First-principles data

With PBEsol, we obtain for Sr2ZnN2 (I4/mmm) a density of 4.794 g/cm³, a mean distance to the nearest neighbour of 2.102 Å, a lattice constant a of 3.826 Å, a lattice constant c of 12.71 Å and a mean distance from the Sr site to its 5 nearest neighbours of 2.673 Å. When it is measured, a = 3.857, c = 12.935 Å (diffraction). With HSE06@PBE, we obtain for WO3 (P4/nmm) (+1.6% biaxial strain in the (001) plane, other dimensions held) a theoretical smallest direct gap of 2.181 eV. When unstrained WO3 (P21/c) is measured, the smallest direct gap is 3.5 eV (direct optical gap, photoelectrochemical). Calculations on GeSiO4 (I-4) with PBEsol yield a volume of 15.5 Å³/atom. Calculations on Fe2PtCo (Pmmm) with PW91 yield a density of states within about 0.2 eV of the Fermi level of 0.989 states/eV per atom, a mean Fermi velocity of 3.136 10⁵ m/s, a spin polarisation near the Fermi level of -65.90 % and a largest spin moment on one atom of 2.736 μB. Calculations on Mg2PtGa (F-43m) with SevenNet-0 (machine-learned potential) yield an elastic constant C11 of 82.04 GPa, an elastic constant C12 of 94.90 GPa and an elastic constant C44 of 29.63 GPa. With PBE, we obtain for AlIn3P4 (P-43m) a lowest optical phonon at the zone centre (negative if imaginary) of 66.37 cm⁻¹. With PBEsol, we obtain for aluminum orthovanadate (I-4m2) a theoretical band gap of 0.52 eV. Calculations on CoNi (Fd-3m) with BLYP yield a magnetic moment of 1.11 μB/atom. Measurements on CoNi (Fm-3m) find a saturation moment per atom of 1.2 μB (extrapolated to 0 K and infinite field, magnetic induction).